## YOs2GeP in No. 107
DFT-HSE06 results
DOS within ~0.2 eV of EF: 0.283 states/eV per atom

## ZnBi2 in P-3m1, +1.8% shear strain between [1-100] and [0001]
DFT-HSE06 results
remark: doubtful: the cells may differ in a second way, such as a distortion that only some of them made, so their differences needn't come from the stated change
DOS within ~0.2 eV of EF: 0.308 states/eV per atom

## A15 Nb3Pt
DFT-PBEsol results
volume: 16.9 Å³ per atom
lab value: volume 17.13 Å³/atom (diffraction)

## Co4AgPd in No. 123
PET-OMat-S (machine-learned potential) results
volume: 12.8 Å³ per atom

## Ta4Au in No. 69, +1.6% isotropic strain within the (001) plane
DFT-r2SCAN results
maximum distance from Au to its first-shell neighbors: 3.501 angstrom
(001) out-of-plane strain: -1.643 %

## V3MnIr4 in No. 65
PET-OMat-S (machine-learned potential) results
volume: 13.7 Å³ per atom

## Ti2Nb3Ru5 in No. 123, pressure: 10 GPa
DFT-PBEsol results
DOS within ~0.2 eV of EF: 0.876 states/eV per atom

## PbSnZnSe3 in No. 11
SevenNet-0 (machine-learned potential) results
volume: 29.6 Å³ per atom

## LiTaO3 in R-3c
PBEsol+SOC results
calculated energy band gap: 3.12 eV
lab value: LiTaO3 (R3c): band gap 4.7 eV

## Cr2HfTaC2N2 in No. 12
DFT-PBEsol results
DOS within ~0.4 eV of EF: 0.431 states/eV per atom
spin polarization near the Fermi level: 17.70 %
maximum spin magnetic moment on a single atom: 1.982 Bohr magnetons

## YNi4GaAl2 in No. 166
DFT-r2SCAN results
volume: 14.3 Å³ per atom

## WMoCr2C2 in No. 6
DFT (LDA) results
volume: 10.8 Å³ per atom

## chalcopyrite CuAlS2 in No. 122
revM06 results
calculated energy band gap: 4.95 eV
lab value: band gap 3.6 eV (chalcopyrite)

## fergusonite YNbO4 in No. 15, -0.75% isotropic strain within the (010) plane
DFT-PBEsol results
calculated energy band gap: 3.55 eV
lab value: unstrained YNbO4 (monoclinic fergusonite, C2/c): band gap 4.56 eV (powder, 300 K, diffuse reflectance)

## BaSiO3 in No. 19, pressure: 1.5 GPa
DFT-PBEsol results
volume: 15.4 Å³ per atom

## B19 TiPd in Pmma, -3.6% uniaxial strain along [100], other dimensions held
vdW-DF-cx results
DOS within ~0.2 eV of EF: 1.175 states/eV per atom
mean carrier speed at the Fermi energy: 2.873 10⁵ m/s

## B2GaAl2N5 in No. 119
PET-OMat-S+D3(BJ) (machine-learned potential) results
remark: without LO-TO splitting
maximum zone-center phonon frequency (no LO-TO splitting): 1027 cm^-1

## Bi2RuAlO6 in No. 148, +0.5% isotropic strain within the (0001) plane
DFT-r2SCAN results
lattice constant a: 5.639 angstrom
cell parameter along the c axis: 12.80 angstrom
density: 9.071 g/cc
mean nearest-neighbour distance: 2.027 angstrom
shortest center-to-vertex distance in the Bi coordination polyhedron: 2.390 angstrom
maximum distance from Bi to its first-shell neighbors: 2.408 angstrom

## NaGeBiTe3 in P3m1
SCAN results
remark: doubtful: it includes the strain energy of another functional's geometry
E_f: -0.36 eV atom⁻¹

## CoPtAg2Al4 in P4mm
DFT-HSE06 results
DOS within ~0.2 eV of EF: 0.211 states/eV per atom
spin polarization near the Fermi level: -1.26 %
maximum spin magnetic moment on a single atom: 1.290 Bohr magnetons

## Sn3Te in No. 123
DFT-r2SCAN results
reflectance at 589 nm: 78.90 %
optical constant n at 589 nm: 2.566
k (589 nm): 5.994
optical constant n at 193 nm: 1.100
k (193 nm): 2.028

## Ag5Al2 in I4/mmm, at 7.5 GPa
HSE03 results
volume: 15.8 Å³ per atom

## InAlS2 in Cm
DFT-HSE06 results
lattice constant a: 6.059 angstrom
b-axis length: 12.78 angstrom
cell parameter along the c axis: 6.093 angstrom
density: 3.311 g/cc
mean nearest-neighbour distance: 2.415 angstrom
lattice angle β of the conventional cell: 118.9 °

## K2MgCoH6 in No. 164, pressure: 7.5 GPa
DFT-HSE06 results
DOS within ~0.2 eV of EF: 0.230 states/eV per atom